Within HSEsol, a neutral Ti vacancy in TiO2 [C2221] (36-atom cell) is found to have a calculated energy gap between occupied and unoccupied states of 0.973 eV, a total magnetization of the cell of 2 μ_B and a highest spin moment of any atom of 0.699 μ_B.

CdZnNb2O7 [C2] was studied in PET-OMat-S (machine-learned potential), where its Debye temperature Θ_D from the average sound velocity equals 280.3 K.

silicon(IV) oxide [Pna21] was studied in DFT-PBEsol, where its ΔH_f equals -2.85 eV atom⁻¹. In experiments on SiO2 (phase not stated), the formation enthalpy is -910.9 kJ/mol (298.15 K, solid).

YSc2N3 [C2/m] was studied in DFT-r2SCAN, where its average volume per atom equals 12.6 Å^3/atom.

An ultrathin sheet of GeTiO3 [R-3] (1 ML) was studied in rev-vdW-DF2, where its ⟨d_NN⟩ equals 1.928 Å, its geometric thickness (center to center of the outermost atoms) equals 4.112 Å and its unit-cell parameter a equals 5.006 Å.

A sheet of InGaS2 [P3m1] (2 layers) was studied in PBE+D2, where its electron affinity χ equals 4.69 eV.

Within DFT-r2SCAN, a (11-20)-oriented ordered CdS0.2Te0.8 surface [R3m] (6.9 Å thick film) is found to have a calculated E_g^dir of 1.835 eV.

An ultrathin sheet of BiSbSeTe2 [C2/m] (1 ML) was studied in HSE06@PBE, where its ionisation energy equals 5.30 eV.

Within TPSS, a neutral Nb vacancy defect (Vac_Nb) in NbSiC2 [P63mc] (supercell of 32 atoms) is found to have a mean density of states in a window of roughly ±0.4 eV centred on E_F of 0.315 states/eV per atom.

Within PBE+D3(BJ), NbWSe3S [Cm] (remark: doubtful) is found to have a mean density of states in a window of roughly ±0.4 eV centred on E_F of 0.479 states/eV per atom.

Within HSEsol, a neutral H vacancy defect (Vac_H) in H2MnO2 [C2/m] (supercell of 30 atoms) (remark: doubtful) is found to have a calculated widest band gap in the vicinity of the Fermi level of 1.928 eV.

A Cl-on-O substitution (Cl_O) (4-fold site) in lithium metagermanate [Cmc21] (substituted fraction x = 1/18) was studied in DFT-PBE, where its calculated widest band gap in the vicinity of the Fermi level equals 2.483 eV and its calculated energy gap between occupied and unoccupied states equals 0.000 eV. Measurements on undoped Li2GeO3 (Cmc21) find an optical gap of 6.0 eV.

a (010)-oriented ordered CoSi0.25Ge0.75 surface [Cm] (3.6 Å thick film) was studied in DFT-PBEsol, where its ⟨d_NN⟩ equals 2.258 Å, its slab thickness d between the centres of the outermost atoms equals 3.466 Å and its shortest interatomic contact equals 2.191 Å.

ordered Zr0.5Ti0.5O2 [P21] was studied in DFT-PBEsol (remark: doubtful: it includes the strain energy of another functional's geometry), where its ΔH_f equals -3.32 eV atom⁻¹. Measurements on ZrTiO4 (orthorhombic alpha-PbO2 type, disordered, Pbcn) find a formation enthalpy of -2015 kJ/mol (powder, 298 K, oxide-melt solution calorimetry with tabulated oxide enthalpies).

An ultrathin sheet of In6Se5S [Cm] (2-layer stack) was studied in PBE0@PBE, where its calculated electronic band gap equals 2.32 eV.

Within DFT-PBEsol, ordered Si0.125Ge0.875 [P-43m] is found to have an average volume per atom of 22.6 Å^3/atom.